DFT results

[QSGW with the vertex] triclinic MgHgPO₄ in P1̄: quasiparticle band gap from QSGW including vertex corrections = 5.46 eV, minimum vertical gap E_g,dir at the vertex-corrected QSGW level = 5.55 eV
[QSGW with the vertex] tetragonal YZnAsO in P4/nmm: quasiparticle band gap from QSGW including vertex corrections = 2.07 eV, minimum vertical gap E_g,dir at the vertex-corrected QSGW level = 2.13 eV [measured: band gap = 1.9 eV (optical)]